DFT results

crystal, space group, system, functional, remark, atomic volume [Å³/atom], experimental value
AlTaO4, P-421m, -, SevenNet-0 (machine-learned potential), -, 11.0, AlTaO4 (C2/m): volume 11.73 Å³/atom (diffraction)
FeTeO4, Cmmm, -, PBEsol, not the ground state, 11.5, -
BaTiO₃ (barium titanate), "I4/m, tetragonal", -, PBE, -, 15.7, BaTiO3 (R3m): volume 12.84 Å³/atom (diffraction)
Al₄Sb₂AsP, "P-42m, tetragonal", -, PET-MAD-S 1.6 (machine-learned potential), -, 25.4, -
Sn₂Si, "Imma, orthorhombic", under uniaxial strain of +0.5% in the [010] direction, vdW-DF, -, 32.7, -
Sc2TaVO8, I-4, +3% biaxial strain in the (001) plane, PET-MAD-S 1.6 (machine-learned potential), -, 11.1, -
bcc lithium, -, -, MACE-MPA-0 (machine-learned potential), -, 20.2, "volume 21.05 Å³/atom (20 K, diffraction)"
Ni₂SSe, "P-6m2, hexagonal", -, PBE, -, 14.6, -